Calculated properties

Crystal; Symmetry; System; lab value; Theory; Result
AgCu₈; I4/mmm, #139; -; -; r²SCAN+rVV10; atomic volume 12 Å³ per atom
PdNi₃Si₄; Amm2, #38; (100) plane strained biaxially by +2%; -; r2SCAN meta-GGA; "density of states within about 0.2 eV of the Fermi energy 0.273 states/eV per atom; strain energy per atom 5.364 meV/atom; average in-plane stress (σxx + σyy)/2 (tensile > 0) 3.383 GPa"
ZrFeRhGa; F-43m, #216; (001) plane strained biaxially by +0.75%; -; HSEsol; atomic volume 14 Å³ per atom
VWO₂; R-3m, #166; -; -; SevenNet-l3i5 (machine-learned potential); "elastic modulus C11 584.6 GPa; elastic modulus C12 1225 GPa; elastic modulus C13 438.1 GPa; elastic modulus C33 1595 GPa; elastic modulus C44 -170.2 GPa"
TaZnAl; P4/nmm, #129; -; -; PET-OMat-S (machine-learned potential); "elastic modulus C44 67.06 GPa; Poisson's ratio (Voigt–Reuss–Hill average) 0.306"
CaCuRuGe₂; I-4m2, #119; -; -; HISS; atomic volume 17 Å³ per atom
Sc₂Sb₂S₃Te₃; R-3m, #166; -; -; rVV10; wavenumber of the lowest-lying optical phonon at the Brillouin zone centre (negative if imaginary) 16.89 cm-1
HfPdNi₂Ge₂; P4mm, #99; -; -; DFT (PBEsol); "bulk resistivity × MFP, c direction 15.73 10⁻¹⁶ Ω m²; Poisson's ratio (Voigt–Reuss–Hill average) 0.406; longitudinal sound speed in the polycrystalline material 4.449 km s⁻¹; aggregate shear-wave velocity VS 1.769 km s⁻¹; Debye temperature from elastic constants 245.4 K"
NbVN₂; Imm2, #44; ε_[001] = +1.2%, uniaxial; -; PBEsol+DMFT; "long-time d-shell moment in the paramagnet (maximum over sites) 0.078 μB; max. instantaneous d moment 1.668 μB; quasi-particle mass in units of the bare band mass 1.199"
Pb₃CdTe₄; C2/m, #12; -; -; r2SCAN meta-GGA; atomic volume 33 Å³ per atom
YTiRuAg; P4mm; -; -; DFT-LDA; theoretical band gap 0.0 eV
SrCaZrPbO₆; R3, #146; ε_[1-100] = -0.8%, uniaxial; -; DFT (PBEsol); "strain energy per atom 0.484 meV/atom; uniaxial stress (tension positive) -1.391 GPa"
NiIr₂; P-3m1, #164; -; -; DFT (PBEsol); "density 18.83 g/cm3; mean nearest-neighbour distance 2.568 Å; a-axis lattice constant 2.671 Å; unit cell dimension c 6.326 Å; avg. NN distance at the Ni site (12 neighbors) 2.619 Å"
AlPGeS; P3m1; on the lattice of AlPSiS; -; r²SCAN+rVV10; theoretical band gap 1.1 eV
TaPd₅; C2/m, #12; -; -; MACE-MPA-0 (machine-learned potential); bulk elastic modulus 198 GPa
C11b molybdenum digermanide; -; ε_[100] = -3.6%, uniaxial; -; DFT (PBEsol); "density of states within about 0.2 eV of the Fermi energy 0.281 states/eV per atom; Fermi velocity averaged over the Fermi surface 4.230 10⁵ m/s; strain energy per atom 17.94 meV/atom; uniaxial stress (tension positive) -10.79 GPa"
Ga5PAs4; I-4m2; +0.8% biaxial strain in the (001) plane; -; PET-MAD-S 1.6 (machine-learned potential); "strain energy per atom 0.954 meV/atom; average in-plane stress (σxx + σyy)/2 (tensile > 0) 0.852 GPa"
wurtzite boron phosphide; -; ε_[0001] = +1.6%, uniaxial; -; r2SCAN meta-GGA; "strain energy per atom 4.191 meV/atom; uniaxial stress (tension positive) 7.292 GPa"
CdCu₆Si; P-6m2, #187; -; -; HSE06 hybrid DFT; theoretical band gap 0.0 eV
Ni2B; I4/mcm; at 6 GPa; -; DFT (PBEsol); wavenumber of the lowest-lying optical phonon at the Brillouin zone centre (negative if imaginary) 167.8 cm-1
BSe; R-3m; +2% biaxial strain in the (0001) plane, other dimensions held; -; r²SCAN+rVV10; theoretical minimum direct band gap 2.968 eV
lithia; Fm-3m, #225; -4.5% biaxial strain parallel to (110), zero out-of-plane strain; -; DFT (PBEsol); "strain energy per atom 26.34 meV/atom; average in-plane stress (σxx + σyy)/2 (tensile > 0) -11.94 GPa"
Mg₂CdZn₂S₅; I-4m2, #119; -; -; DFT (PBEsol); bulk elastic modulus 66 GPa
cesium tetrafluoroaluminate; P4/mmm, #123; -; CsAlF4 (P-62m): volume = 16.12 Å³/atom (diffraction); DFT (PBEsol); atomic volume 15 Å³ per atom